{"formula": "PdPtBrCl₃", "case": "2D sheet", "xc": "LDA", "remark": "doubtful: it includes the strain energy of another functional's geometry", "ΔHf [eV per atom]": -0.51}
{"formula": "GeSiO₄", "sg": "No. 65", "case": "(100) face, 9.2 Å slab", "xc": "HSE06@PBE", "calculated direct gap Eg,dir [eV]": 4.229}
{"formula": "Be₂MnCo", "sg": "No. 225", "case": "neutral Mn vacancy, pure-element reservoirs, 32-atom supercell", "xc": "MACE-MPA-0 (machine-learned potential)", "E_f [eV]": 1.24}
{"formula": "NiAl", "sg": "R-3m", "case": "(10-10) surface, 5.5 Å film", "xc": "PBE", "γ_surf [J/m²]": 1.63}
{"formula": "HfZrO4", "sg": "Cmmm", "xc": "PBE", "ΔHf [eV per atom]": -3.43}
{"formula": "Hf2SiGeO8", "sg": "Immm", "xc": "MACE-MPA-0 (machine-learned potential)", "ΔHf [eV per atom]": -2.89}
{"formula": "HfTaSe₂Te₂", "sg": "No. 6", "xc": "PBE+D3(BJ)", "mean spacing of neighbouring layers [Å]": 6.374}
{"formula": "LiGdSe₂", "sg": "No. 166", "case": "neutral Li vacancy, pure-element reservoirs, 28-atom supercell", "xc": "PET-OMat-S (machine-learned potential)", "E_f [eV]": 2.64}
{"formula": "Hf₂GeSi₃N₈", "sg": "No. 6", "xc": "PBEsol", "theoretical density [g/cc]": 5.900, "mean NN distance [Å]": 1.796, "lattice constant a [Å]": 7.925, "unit cell dimension b [Å]": 3.081, "c-axis lattice parameter [Å]": 7.992, "cell angle beta (conventional cell) [degrees]": 115.5}
{"formula": "hcp Rh", "sg": "P63/mmc", "case": "(11-20) surface, 6.8 Å film", "xc": "MEAM (force field)", "γ_surf [J/m²]": 2.89}
{"formula": "K2NaAlF6", "sg": "Fm-3m", "case": "(110) surface, 11.5 Å film", "xc": "HSE06@PBE", "valence band maximum below the vacuum level [eV]": 9.27}
{"formula": "SiSn", "sg": "No. 216", "case": "(110) face, slab thickness 10.6 Å, H-passivated", "xc": "PBEsol", "conduction band minimum below the vacuum level [eV]": 3.51}
{"formula": "Ti₃AlN₄", "sg": "No. 156", "xc": "PBEsol", "density of states N(E) averaged over approximately EF ± 0.4 eV [states/eV per atom]": 0.544}
{"formula": "2H-SnS2", "sg": "P-3m1", "case": "sheet, 2 layers", "xc": "LDA (VWN)", "CBM effective mass [m0]": 0.38}
{"formula": "W₂Se₃Te", "sg": "No. 12", "case": "2D sheet, 2-layer-thick film", "xc": "HSE06@PBE", "valence band maximum below the vacuum level [eV]": 5.28}
{"formula": "Sr₂OS", "sg": "No. 166", "case": "(112̄0) face, 5.9 Å slab", "xc": "PBEsol", "valence band maximum below the vacuum level [eV]": 3.88}
{"formula": "3R-MoSe2", "sg": "R3m", "case": "neutral Se vacancy (site 1 of 2), 36-atom cell", "xc": "rVV10", "calculated largest energy gap near the Fermi level [eV]": 0.476, "calculated gap between the highest occupied and lowest unoccupied levels [eV]": 0.476, "experiment": "MoSe2 (3-layer polytype, R3m): optical gap 1.51 eV (nanostructure, 2 layers, photoluminescence)"}
{"formula": "W₂MoSi₆", "sg": "No. 21", "xc": "r²SCAN", "lattice constant a [Å]": 4.582, "unit cell dimension b [Å]": 7.940, "c-axis lattice parameter [Å]": 6.602}
{"formula": "ZrSSe", "sg": "No. 12", "case": "neutral S on the Se site, pure-element reservoirs, 36-atom supercell", "xc": "PET-MAD-S 1.6+D3(BJ) (machine-learned potential)", "E_f [eV]": -0.46}
{"formula": "KYS₂", "sg": "No. 166", "case": "(112̄0) face, 4.1 Å slab", "xc": "HSE06", "calculated direct gap Eg,dir [eV]": 4.004}
{"formula": "WTaS2Se2", "sg": "P3m1", "xc": "WC", "density of states N(E) averaged over approximately EF ± 0.4 eV [states/eV per atom]": 0.351}
{"formula": "Zr₂Ti₂Te₃Se₅", "case": "2D sheet", "xc": "PBEsol", "alloy formation energy referenced to the corresponding ZrTiSe₄ and ZrTiTe₄ sheets [meV per atom]": 5.036}
{"formula": "HfSnGeSiO8", "sg": "Imm2", "xc": "HSE06", "remark": "doubtful: it includes the strain energy of another functional's geometry", "mixing energy relative to Sn₂GeSiO₈ and Hf₂GeSiO₈ in the Imm2 structure [meV per atom]": 5.554}
{"formula": "Ta3Ti", "sg": "Fm-3m", "case": "(110) surface, 9.3 Å film", "xc": "PBE", "workfunction [eV]": 4.67}